Simulation summary

Formula, Space group, experimental value, Theory, Remark, ΔH_f [eV per atom]
ScAlN2, No. 12, -, LDA, doubtful: it includes the strain energy of another functional's geometry, -1.9
InSc4Al2N7, No. 107, -, PET-MAD-S 1.6 (machine-learned potential), -, -1.6
Zn2SSe, P-4m2, -, r²SCAN, doubtful: it includes the strain energy of another functional's geometry, -0.9
TiSiN2O, No. 9, -, SevenNet-0 (machine-learned potential), -, -1.8
WMo3SeTe7, No. 6, -, rev-vdW-DF2, -, -0.2
NaLaTiO4, No. 107, -, PBEsol, -, -3.1
MgTiO3, Pm-3m, MgTiO3 (R-3): formation enthalpy -1573.6 kJ/mol, MACE-MPA-0+D3(BJ) (machine-learned potential), -, -2.7
cubic HfO2, Fm-3m, HfO2 (phase not stated): formation enthalpy -271.5 kcal/mol (298 K), LDA, doubtful: it includes the strain energy of another functional's geometry, -3.9
LiPO3, R3m, "LiPO3 (monoclinic, P2/c): formation enthalpy -1254.8 kJ/mol (298 K)", PBE+D3, -, -2.0
MoRe, No. 35, -, PBE, -, 0.1
ZrTiSi2, No. 10, -, PBE, -, -0.5
Pb2HfZrO6, No. 87, -, PBE, doubtful: it includes the strain energy of another functional's geometry, -2.6
Co2NiAg2CuAl6, No. 25, -, MACE-MPA-0 (machine-learned potential), -, -0.3
rock-salt gallium nitride, -, GaN (P63mc): formation enthalpy -130 kJ/mol (a quantity whose measured values have been debated), PBEsol+D3(BJ), doubtful: it includes the strain energy of another functional's geometry, -0.3
In2Ga2Se3Te, P3m1, -, PBE+D3(BJ), -, -0.4
SnGe4SiN8, No. 12, -, PBEsol, doubtful: it includes the strain energy of another functional's geometry, -0.2